Calculated properties

formula; space group; case; functional; remark; result; measured
SrFe₄O₇; No. 162; -; r2SCAN+U; -; bulk elastic modulus 136 GPa; -
LaYFe₂Rh₂GeSi₃; No. 99; -; DFT (PBEsol); -; magnetic moment per atom 0.0 μB per atom; -
AuSbO2; P21/c; -; r2SCAN+rVV10; -; magnetic moment per atom 0.0 μB per atom; -
BaZrO₃; No. 140; -; DFT (r2SCAN); -; "modulus of elasticity in shear 97 GPa; E-modulus 243 GPa"; "BaZrO3 (Pm-3m): Young's modulus = 243 GPa; BaZrO3 (cubic perovskite, Pm-3m): shear modulus = 103 GPa"
LiBr; No. 194; -; hybrid DFT (HSE06); -; theoretical bandgap energy 6.3 eV; LiBr (Fm-3m): band gap = 7.9 eV
MnAl₃Ge; No. 216; -; DFT (r2SCAN); the magnetic order is undecided; magnetic moment per atom 0.2 μB per atom; -
CdBiAs; No. 24; -; r2SCAN+rVV10; -; atomic volume 28 Å³ per atom; -
Mg₂MnGa₂V₃O₂(PO₄)₄(OH)F; No. 6; -; r2SCAN+U; -; "stabilisation energy of spiral magnetic order with respect to the lowest-energy collinear order 0.0 meV per magnetic atom; spin-spiral rotation angle per unit length 0 ° per nm; deviation from collinearity of the nearest mutually rotated spins in the spin spiral 0.00 degrees"; -
YFe10Ge2; I4/mmm; -; DFT (r2SCAN); -; ΔE_f -0.1 eV/atom; -
TiV₂O₆; No. 12; -; r2SCAN+U; the magnetic order is undecided; "maximum local moment m_max 0.86 μ_B; magnetic polarization J 0.22 T; E(lowest non-FM order) − E(FM) 1 meV per magnetic atom"; -
La₂Cr₂B₃; No. 8; -; DFT (r2SCAN); -; "mass density 5.55 g cm⁻³; energy relative to competing phases 92 meV per atom; cohesive energy per atom 5.03 eV/atom; DOS(E_F) 0.53 per eV per atom"; -
Li2Pb2S3; C2/m; -; hybrid DFT (HSE06); -; atomic volume 23 Å³ per atom; -
NaSr4Ru3O12; P21/c; -; hybrid DFT (HSE06); -; theoretical bandgap energy 1.3 eV; -
Ge2ClF3; P213; -; hybrid DFT (HSE06); -; theoretical bandgap energy 5.0 eV; -
Ca2C2Te; C2/m; -; DFT (r2SCAN); -; magnetic moment per atom 0.0 μB per atom; -
NaSr8Ta3O15; P63/m; -; DFT (r2SCAN); the magnetic order is undecided; magnetic moment per atom 0.1 μB per atom; -
LaYGa₂O₆; No. 73; -; DFT (r2SCAN); -; "mass density 5.90 g cm⁻³; energy relative to competing phases 35 meV per atom; cohesive energy per atom 6.05 eV/atom"; -
Gd₂SnO₅; No. 14; -; r2SCAN+rVV10; -; atomic volume 13 Å³ per atom; -
CoPt2IrTe6; P2/m; -; r2SCAN+rVV10; -; "mass density 9.96 g cm⁻³; energy relative to competing phases 38 meV per atom; cohesive energy per atom 4.33 eV/atom"; -
MgSn2Sb2; I41/amd; -; r2SCAN+rVV10; -; "mass density 4.86 g cm⁻³; energy relative to competing phases 43 meV per atom; cohesive energy per atom 3.00 eV/atom; DOS(E_F) 0.08 per eV per atom"; -
(100)-oriented rock-salt TiC surface; No. 225; -; DFT (r2SCAN); -; surface formation energy 1.8 J/m2; TiC (Fm-3m): mean surface energy = 1.19 J/m² (face)
BaLa₂Mn₃N₆; No. 5; -; DFT (r2SCAN); -; "mass density 5.99 g cm⁻³; energy relative to competing phases 42 meV per atom; cohesive energy per atom 5.02 eV/atom"; -
BeMn₂F₆; No. 68; -; r2SCAN+U; -; atomic volume 10 Å³ per atom; -
chalcopyrite BeGeN₂; -; -; DFT (r2SCAN); -; bulk elastic modulus 209 GPa; -
2H-WTe₂; No. 194; -; hybrid DFT (HSE06); -; theoretical bandgap energy 1.2 eV; WTe2 (1T', 6-layer polytype): band gap = 0.06 eV (quantum spin Hall monolayer on bilayer graphene/6H-SiC, ARPES)
Mn₂₂CoB₆; No. 225; -; DFT (r2SCAN); -; "maximum local moment m_max 3.56 μ_B; magnetic polarization J 0.30 T; magnitude of the spin polarisation of the Fermi-level density of states 29 %; E(lowest non-FM order) − E(FM) -224.7 meV per magnetic atom"; -
FeCuAlGe; No. 216; double counting: fixed, bands: pbesol, kelvin: 600; PBEsol+DMFT at 600 K with a fixed double counting; -; DMFT magnetic-ion character of the band-edge states (lesser of the two edge values, 0 if there is no gap or a broad band defines it) 0.00 %; -
Hf₂TaC; No. 5; -; DFT (r2SCAN); -; ΔE_f -0.5 eV/atom; -
V4Mo2O13; P1; -; r2SCAN+U; the magnetic order is undecided; "maximum local moment m_max 1.42 μ_B; magnetic polarization J 0.30 T; E(lowest non-FM order) − E(FM) 1 meV per magnetic atom"; -
AgMo2O2(PO4)(P2O7); P21/c; -; r2SCAN+U; -; atomic volume 13 Å³ per atom; volume = 13.10 Å³/atom (diffraction)
BaNi2HfO6; Pmm2; -; r2SCAN+U; -; atomic volume 12 Å³ per atom; -
MgMo3Co4Ge4; I-42m; -; r2SCAN+rVV10; -; theoretical minimum direct band gap 0.66 eV; -